{"compound": "EuGe2Li", "space_group": "Pnma", "method": "r2SCAN", "⟨ε_2^inter⟩ (800–2500 nm)": 16}
{"compound": "MgNiP2Ru", "space_group": "I-4m2", "method": "HSE06", "calculated energy band gap [eV]": 0.00}
{"compound": "fcc Pd", "observed": "plasma energy = 5.46 eV (Drude fit by eye to infrared optical constants)", "method": "r2SCAN", "unscreened Drude ħω_p [eV]": 7.42, "ħω of the lowest plasmon [eV]": 7.72, "−ε_1/ε_2 at 633 nm": 0.89, "opaque-surface solar absorptance α_sol [%]": 24, "T_lum (film thickness 10 nm) [%]": 22, "⟨ε_2^inter⟩ (800–2500 nm)": 40}
{"compound": "Au9Ga3La", "space_group": "C2/m", "method": "r2SCAN", "Ga 4s orbital occupancy per atom": 1.2, "DOS-weighted average of E − E_F over occupied Ga 4s states [eV]": -7.36, "Ga 4p orbital occupancy per atom": 2.5, "DOS-weighted average of E − E_F over occupied Ga 4p states [eV]": -4.36}